{"formula": "Mg₂Sc₂Ir₄B", "sg": "I4/mmm, no. 139", "xc": "r2SCAN+SOC", "volume per atom [Å³ per atom]": 15.1}
{"formula": "MgZnSn₂P₃Sb", "sg": "P1, no. 1", "xc": "HSE06", "volume per atom [Å³ per atom]": 25.9}
{"formula": "MgCo₂P₂", "sg": "I4/mmm, no. 139", "xc": "HSE06", "volume per atom [Å³ per atom]": 12.3}
{"formula": "rock-salt ZrN", "sg": "Fm-3m, no. 225", "case": "under biaxial strain of +3% in the (111) plane", "xc": "PBEsol", "volume per atom [Å³ per atom]": 12.2, "observed": "unstrained ZrN (Fm-3m): volume = 11.99 Å³/atom (diffraction)"}